Simulation summary

1. Sn2Se3 (Pnma), (001) surface, 7.1 Å film: r2SCAN+rVV10 (remark: doubtful: it includes the strain energy of another functional's geometry) E_surf 0.20 J/m^2
2. RbCoBiCl6 (P312): HISS (remark: doubtful) direction-averaged hole mass mh (harmonic mean) 8.960 m_0
3. AgBiCr2O8 (I-4): DFT (r2SCAN) lattice parameter along the a axis 5.070 Å, cell parameter along the c axis 11.62 Å; vs experimental value: a = 5.106, c = 11.909 Å (diffraction)
4. La4Te7 (Cmm2), neutral La vacancy defect (Vac_La), 33-atom cell: r2SCAN+D3(BJ)-ATM density of states within about 0.4 eV of the Fermi energy 0.286 states/eV per atom
5. CaMnRuGe2 (I-4m2): DFT-PBEsol net spin moment 0.52 μB per atom
6. HfMnO4 (P2/c), neutral O vacancy (next to 1 Hf and 2 Mn), 24-atom cell: DFT (r2SCAN) (remark: not the ground state) total spin moment per cell 14 μ_B, highest spin moment of any atom 3.253 μ_B
7. Sb2OS2 (Cmc21): DFT-PBEsol formation energy -0.59 eV atom⁻¹
8. Mn8Ga3Ge (Amm2): SevenNet-l3i5 (machine-learned potential) volume per atom 13.2 Å³/atom